First-principles data

- tetragonal CuW (P4/nmm, no. 129): MACE-MPA-0 (machine-learned potential) volume 14 Å^3/atom
- tetragonal InScY2N4 (I4/mmm, no. 139), under biaxial strain of +2% in the (110) plane: GGA-PBEsol volume 14 Å^3/atom
- hexagonal InAs (P63/mmc, no. 194): PBE+D3(BJ) volume 23 Å^3/atom [observed: InAs (F-43m): volume 27.79 Å³/atom (diffraction)]
- monoclinic SnGeTe2 (Cm, no. 8): GGA-PBEsol lattice constant a 7.520 Å, unit cell dimension b 4.301 Å, c 7.483 Å, density ρ 6.495 g/cc, average nearest-neighbor distance 2.919 Å, conventional unit-cell parameter β 109.3 deg
- rhombohedral Zn5CdS6 (R3m, no. 160): Stillinger-Weber (force field) volume 21 Å^3/atom
- orthorhombic PbInLa2Si2 (Imm2, no. 44): MACE-MPA-0 (machine-learned potential) (remark: without LO-TO splitting) highest optical phonon frequency at Γ 293 cm-1
- monoclinic Y4AsO4Cl (P2/m, no. 10), [010] axis strained by +1%, remaining dimensions unchanged: GGA-PBE (remark: doubtful) hole effective mass (harmonic mean over directions) 0.741 m0
- brizziite (NaSbO3), +2.4% (0001) biaxial strain, out-of-plane dimension fixed: GGA-PBE average nearest-neighbor distance 2.109 Å, d_min(Sb–first shell) 2.039 Å, longest Sb bond length in the first coordination shell 2.063 Å
- Pb2SO5 (C2/m): r²SCAN calculated minimum vertical band gap 3.711 eV
- In4Se3S (Cm), -1.5% biaxial strain in the (100) plane: PET-MAD-S 1.6+D3(BJ) (machine-learned potential) strain energy E_s 3.354 meV/atom, ⟨σ_∥⟩ (tension positive) -1.360 GPa
- cubic RbCdF3 (Pm-3m): PBE+SOC electron band mass 0.43 m0
- SrPSe3 (P21/c), -1.5% biaxial strain in the (001) plane: HSE06@PBE calculated energy band gap 3.1 eV
- triclinic MnCuO2 (P-1, no. 2): GGA-PBEsol hole effective mass (harmonic mean over directions) 1.607 m0, largest on-site spin moment 3.474 μ_B [observed: ordered moment 3.03 μB (triclinic low-temperature crednerite (C-1 setting), for Mn, 4 K, neutron powder diffraction)]
- monoclinic NiPtZr2Si4 (Pm, no. 6): GGA-PBE (remark: without LO-TO splitting) highest optical phonon frequency at Γ 369 cm-1
- Cs6FeZnCl10 (I-42m): GGA-PBEsol magnetic moment per atom 0.2 μB per atom
- tetragonal Ti2MgCaO6 (I-42m, no. 121): GGA-PBEsol (remark: doubtful) electron band mass 1.12 m0
- NbPt3S6Se2 (P2/m): GFN1-xTB (tight binding) (remark: without LO-TO splitting) highest optical phonon frequency at Γ 400 cm-1
- BaLaLi10 (Pmmm): PET-MAD-S 1.6 (machine-learned potential) (remark: doubtful: it relaxed to a cell whose proportions differ from the given one's by over 8%) volume 27 Å^3/atom
- trigonal Si3Ge2Sn (P3m1, no. 156), under biaxial strain of +2.4% in the (10-10) plane: GGA-PBEsol c 10.14 Å, density ρ 4.055 g/cc, average nearest-neighbor distance 2.450 Å, d_min(Ge–first shell) 2.440 Å, longest Ge bond length in the first coordination shell 2.574 Å, out-of-plane strain ε_⊥ for the (10-10) orientation -1.697 %
- tetragonal MnSc2S4Cl2 (I4/mmm, no. 139), +0.75% shear, axes [110] and [001]: GGA-PBE (remark: doubtful: the average over energy may be far from the value at the Fermi level itself, and can even change the other way) spin polarisation in the vicinity of the Fermi level 93.81 %
- tetragonal FeRe2CSn (P4/mmm, no. 123): GGA-PBEsol (remark: not the ground state) magnetic moment per atom 0.2 μB per atom
- monoclinic MoSeTe (Pm, no. 6): rev-vdW-DF2 hole effective mass (harmonic mean over directions) 1.768 m0
- monoclinic NbGeSiO6 (P2, no. 3): r2SCAN+rVV10 calculated energy band gap 0.0 eV
- monoclinic Sn2NiCu3Ag2 (Pm, no. 6), [010] axis strained uniaxially by -1.5%: PET-OMat-S (machine-learned potential) volume 16 Å^3/atom